BN2Sc (C2/m, #12)
functional: SevenNet-0 (machine-learned potential)
energy of formation: -1.22 eV/atom

AsGeSe (Pnna, #52), isolated sheet, 2L
functional: PBE+D3(BJ)
hole mass (harmonic mean over directions): 0.985 m_e

ORbTl (P4/nmm, #129)
functional: HSE06@PBE
calculated smallest direct gap: 1.806 eV

AgCuAl2 (R3m), (11-20) surface, 8.6 Å film
functional: PBE
density of states within about 0.2 eV of the Fermi level: 0.384 states/eV per atom

halite (sodium chloride), (110) slab, 6.0 Å thick layer
functional: PBE+rVV10L
ionization energy: 6.09 eV
experiment: NaCl (Fm-3m): ionisation energy = 9 eV

Au4P2PbSb2Si (Amm2, #38)
functional: PBEsol
density of states within about 0.4 eV of the Fermi level: 0.375 states/eV per atom

1T-hafnium disulfide (P-3m1, #164), isolated sheet, 5L
functional: LDA
ionization energy: 6.43 eV

CCsNS, (100) slab, around 8 angstroms thick, outermost sulfur swapped out for tellurium
functional: SCAN
electron affinity: 1.27 eV

AlBN2 (P3m1, #156), neutral boron-on-nitrogen antisite defect (B_N) (next to 1 Al and 3 B), 36-atom host supercell, chemical potentials taken from the elemental phases
functional: PBE+D3(BJ)
remark: doubtful: it includes the strain energy of another functional's geometry
defect formation energy: 5.26 eV

CN2Ta2V (Amm2, #38), (010) slab, 9.0 Å thick layer
functional: PBE
calculated band gap: 0.00 eV

Al3GaN3P (P6_3mc, #186)
functional: PET-MAD-S 1.6+D3(BJ) (machine-learned potential)
transverse speed of sound in a polycrystal: 4.922 km/s
elastic Debye temperature: 701.3 K

In4SSe3 (Pm-3m, #221)
functional: BLYP
volume: 27.4 Å³/atom

lithium nitride hydride (I4_1/a, #88), substitutional carbon on the nitrogen site (C_N), 1-in-10 replacement
functional: PBEsol
net spin moment of the cell: 1 μB
largest spin moment on one atom: 0.434 μB

CdO4Zn3 (P3m1, #156), biaxially strained by +0.75% in the (0001) plane
functional: HSE06+D3(BJ)
calculated widest gap near the Fermi level: 1.681 eV
calculated gap between filled and empty levels: 1.681 eV
experiment: CdO4Zn3 (alloy, P63mc): band gap = 2.46 eV (film, near-band-edge luminescence)

Sb8SeSTe10 (P-1)
functional: PBE+D3(BJ)
density: 6.462 g/cm³
mean distance to the nearest neighbour: 2.981 Å
lattice constant a: 8.384 Å
lattice constant b: 8.392 Å
lattice constant c: 10.22 Å
mean distance from Se to its 6 nearest neighbours: 3.018 Å

2H-molybdenum ditelluride, isolated sheet, 1 ML
functional: rev-vdW-DF2
mean electron mass: 0.58 m_e

Pb2SnSe3 (I4/mmm), (100) surface, 4.3 Å film
functional: HSE06
ionization energy: 5.10 eV

Cd2Mg3Te10Zn5 (Pm, #6)
functional: PBE+D3
mean electron mass: 0.11 m_e

AlCuTa (Amm2, #38), neutral aluminum monovacancy (V_Al) (next to 2 Al, 4 Cu and 6 Ta), 36 atoms per supercell
functional: r2SCAN
density of states within about 0.4 eV of the Fermi level: 0.633 states/eV per atom

monoclinic Ba2BiO6Ta, (010) slab, 6.0 Å thick layer
functional: PBEsol
calculated band gap: 2.95 eV
experiment: Ba2BiO6Ta (R-3): band gap = 3.2 eV (film, 40 nm, optical absorption)

SSeTi (P3m1, #156), isolated sheet, 1 ML
functional: SevenNet-0 (machine-learned potential)
remark: doubtful: it includes the strain energy of another functional's geometry
energy of formation: -1.22 eV/atom

KO3RbSn2 (R-3m, #166)
functional: LDA
hole mass (harmonic mean over directions): 0.153 m_e

NbS2Se2W (P-6m2, #187), neutral niobium-on-tungsten antisite defect (Nb_W), 24-atom host supercell, chemical potentials taken from the elemental phases
functional: PBE
remark: doubtful: it includes the strain energy of another functional's geometry
defect formation energy: -0.95 eV

Cd2MgSTe2 (I-4m2, #119), neutral tellurium-on-cadmium antisite defect (Te_Cd), 30-atom host supercell, chemical potentials taken from the elemental phases
functional: r2SCAN
remark: doubtful: it includes the strain energy of another functional's geometry
defect formation energy: 2.77 eV